{"formula": "Ag4 As2 Ca1", "sg": "R-3m, No. 166", "xc": "PET-OMat-S (machine-learned potential)", "formation energy per atom [eV atom⁻¹]": -0.3}
{"formula": "ordered Sc0.5In0.5N", "sg": "I4_1/amd, No. 141", "xc": "BLYP", "remark": "doubtful: it includes the strain energy of another functional's geometry", "formation energy per atom [eV atom⁻¹]": -0.9}
{"formula": "Sb1 Sc2 Se1", "sg": "P-6m2, No. 187", "xc": "DFT (LDA)", "formation energy per atom [eV atom⁻¹]": -1.4}
{"formula": "Ag1 In4 La1 Mg1", "sg": "P4/mmm, No. 123", "xc": "SOGGA", "formation energy per atom [eV atom⁻¹]": -0.3}
{"formula": "Zr8FeNiCo2", "sg": "P422", "xc": "WC", "remark": "doubtful: it includes the strain energy of another functional's geometry", "formation energy per atom [eV atom⁻¹]": -0.3}
{"formula": "Cd1 Pb2 S2 Se1", "sg": "P-3m1, No. 164", "xc": "PET-OMAD-S (machine-learned potential)", "formation energy per atom [eV atom⁻¹]": -0.5}
{"formula": "K3 Lu1 Nb2 O8", "sg": "P-3m1, No. 164", "xc": "MACE-MPA-0 (machine-learned potential)", "formation energy per atom [eV atom⁻¹]": -2.7}
{"formula": "I1 In3 S1 Te1", "sg": "P3m1, No. 156", "xc": "SevenNet-l3i5 (machine-learned potential)", "formation energy per atom [eV atom⁻¹]": -0.4}
{"formula": "Be1 Mg1 Se4 Zn2", "sg": "R3m, No. 160", "xc": "hybrid DFT (HSE06)", "formation energy per atom [eV atom⁻¹]": -1.0}
{"formula": "Cs4 Ga1 I5", "sg": "I4, No. 79", "xc": "SCAN", "remark": "doubtful: it includes the strain energy of another functional's geometry", "formation energy per atom [eV atom⁻¹]": -1.6}
{"formula": "Cd2 K1 P2 Rb1", "sg": "P-3m1, No. 164", "xc": "BEEF-vdW", "formation energy per atom [eV atom⁻¹]": -0.4}
{"formula": "Ca2 La1 Se6 Ta1", "sg": "R-3, No. 148", "xc": "GAM", "formation energy per atom [eV atom⁻¹]": -1.0}
{"formula": "WRuSi2", "sg": "P-6m2", "xc": "RPA@r²SCAN", "formation energy per atom [eV atom⁻¹]": -0.2}
{"formula": "As1 Na2 Rb1", "sg": "R-3m, No. 166", "xc": "SevenNet-0 (machine-learned potential)", "remark": "doubtful: it relaxed to a cell whose proportions differ from the given one's by over 8%", "formation energy per atom [eV atom⁻¹]": -0.3}
{"formula": "Ta4MnCo", "sg": "I422", "xc": "DFT (PBEsol)", "formation energy per atom [eV atom⁻¹]": -0.1}
{"formula": "Cd4 S3 Te2 Zn1", "sg": "P1, No. 1", "xc": "DFT (PBEsol)", "formation energy per atom [eV atom⁻¹]": -0.5}
{"formula": "As1 Ge1 La2 Pd2", "sg": "P-6m2, No. 187", "xc": "hybrid DFT (HSE06)", "remark": "doubtful: it includes the strain energy of another functional's geometry", "formation energy per atom [eV atom⁻¹]": -1.3}
{"formula": "Ba1 Cu2 Se2", "sg": "I4/mmm, No. 139", "xc": "WC", "formation energy per atom [eV atom⁻¹]": -0.9}
{"formula": "ordered Sn0.25Si0.75O2", "sg": "Immm, No. 71", "xc": "DFT (LDA)", "remark": "doubtful: it includes the strain energy of another functional's geometry", "formation energy per atom [eV atom⁻¹]": -2.7}
{"formula": "S6 Sb3 Sc1", "sg": "R-3, No. 148", "xc": "SOGGA", "formation energy per atom [eV atom⁻¹]": -0.6}
{"formula": "Ta2 Ti2 W1", "sg": "I4mm, No. 107", "xc": "r²SCAN+SOC", "formation energy per atom [eV atom⁻¹]": 0.1}
{"formula": "In5NP3As", "sg": "R3m", "xc": "MACE-MPA-0 (machine-learned potential)", "formation energy per atom [eV atom⁻¹]": -0.1}
{"formula": "La2 O1 Y2", "sg": "P4/mmm, No. 123", "xc": "BEEF-vdW", "formation energy per atom [eV atom⁻¹]": -1.1}
{"formula": "Sr2C3", "sg": "Pnnm", "xc": "DFT (r2SCAN)", "formation energy per atom [eV atom⁻¹]": -0.2}
{"formula": "Au1 Zr1", "sg": "P4/nmm, No. 129", "xc": "AM05", "remark": "doubtful: it includes the strain energy of another functional's geometry", "formation energy per atom [eV atom⁻¹]": -0.6}
{"formula": "Al3 Pt2", "sg": "P-3m1, No. 164", "xc": "DFT (PBEsol)", "formation energy per atom [eV atom⁻¹]": -1.0, "measured": "formation enthalpy = -475 kJ/mol, or -0.9846 eV/atom (quoted from the de Boer and Pretorius compilations)"}
{"formula": "Ge1 Hf1 O8 Ti2", "sg": "Immm, No. 71", "xc": "DFT (LDA)", "remark": "doubtful: it includes the strain energy of another functional's geometry", "formation energy per atom [eV atom⁻¹]": -3.1}
{"formula": "Al4 Lu1 Nb1", "sg": "F-43m, No. 216", "xc": "optB88-vdW", "formation energy per atom [eV atom⁻¹]": -0.4}
{"formula": "Au1 Cu1 Ti1", "sg": "I4mm, No. 107", "xc": "hybrid DFT (HSE06)", "remark": "doubtful: it includes the strain energy of another functional's geometry", "formation energy per atom [eV atom⁻¹]": -0.3}
{"formula": "Al1 Ca1 Pt1", "sg": "P4/nmm, No. 129", "xc": "DFT (r2SCAN)", "formation energy per atom [eV atom⁻¹]": -1.0}
{"formula": "Ag1 Bi1 Cu1", "sg": "I4mm, No. 107", "xc": "MS-PBEl", "formation energy per atom [eV atom⁻¹]": 0.2}
{"formula": "C1 Hf3 N3 Nb1", "sg": "Pmm2, No. 25", "xc": "optB88-vdW", "remark": "doubtful: it includes the strain energy of another functional's geometry", "formation energy per atom [eV atom⁻¹]": -1.7}